compound; space group; case; functional; remark; volume per atom [Å³/atom]; measured
cubic SrTiO3; Pm-3m; -; PET-MAD-S 1.6 (machine-learned potential); -; 12; volume 11.91 Å³/atom (diffraction)
MnS; P6_3mc; at a pressure of 2 GPa; PBE; doubtful; 13; MnS (F-43m) at ambient pressure: volume 21.95 Å³/atom (diffraction)
Ba2ZrNbO6; P4/mmm; -; PET-OMAD-S (machine-learned potential); -; 14; -
AuGaPAs; Pm; -; PBE; -; 23; -
TaVSe5; I4mm; at a pressure of 4 GPa; rev-vdW-DF2; -; 33; -
NbMoO5; Amm2; -1% biaxial strain in the (010) plane; PET-OMat-S (machine-learned potential); -; 14; -
ordered W0.5Mo0.5S1.5Se0.5; P3m1; -; GFN1-xTB (tight binding); doubtful: it relaxed to a cell whose proportions differ from the given one's by over 8%; 18; -
ordered Sn0.25Si0.25Ge0.5; P3m1; P3m1 ordering, 75% unlike pairs; PBEsol; -; 25; -
CuAlGeSe4; I-4; +2% biaxial strain in the (100) plane; PBEsol; -; 23; -
LiBiHf2O6; C2/m; (001) biaxial strain, ε = -0.8%; PBE; -; 15; -
Ge2As2Te5; P-3m1; (0001) biaxial strain, ε = -1.2%; rVV10; -; 29; -
BiSeI; Pnma; -; r2SCAN+rVV10; -; 33; volume 32.34 Å³/atom (293 K, diffraction)